First-principles data

PBEsol+D3 predicts that orthorhombic CuLaBaS2Te in Cmcm has a calculated band gap of 0.9 eV.
SCAN predicts that tetragonal SnLaMg in I4/mmm has a calculated band gap of 0.0 eV.
In experiments on ZrBaN2 (P4/nmm), the band gap is 1.97 eV (polycrystal, optical absorption edge). DD-r2SCANH predicts that tetragonal ZrBaN2 in P4/nmm has a calculated band gap of 2.2 eV.
When Ga2S3 (Cc) is measured, the band gap is 3.05 eV (monoclinic, single crystal, 300 K, thermoreflectance). DFT-LDA predicts that monoclinic gallium(III) sulfide has a calculated band gap of 1.5 eV.
HSE06 hybrid DFT gives rhombohedral Mo2V3 in R-3m (uniaxial strain ε = -0.75% along [0001]) a calculated band gap of 0.0 eV.
AM05 predicts that tetragonal NiMoTi in I4mm has a calculated band gap of 0.0 eV.
In experiments on PtTi3 (A15, Pm-3n), the band gap is 0 eV (a metal, no gap). optB88-vdW gives hexagonal PtTi3 in P63/mmc a calculated band gap of 0.0 eV.
HSE06 hybrid DFT predicts that tetragonal TaK2RbSe4 in I-42m has a calculated band gap of 3.0 eV.
In the lab, unstrained ZrSSe (alloy, P-3m1) shows a band gap of 1.32 eV (optical absorption). DFT-LDA predicts that ZrSSe in P21/m (+0.75% biaxial strain in the (100) plane) has a calculated band gap of 0.6 eV.
DFT (PBEsol) gives K2PBr5 in I4mm a calculated band gap of 2.2 eV.
vdW-DF-cx predicts that tetragonal Ga2Ni2YC in P4/mmm has a calculated band gap of 0.0 eV.
DD-r2SCANH predicts that LiBiS2 in R-3m (+1.5% biaxial strain in the (0001) plane) has a calculated band gap of 2.1 eV.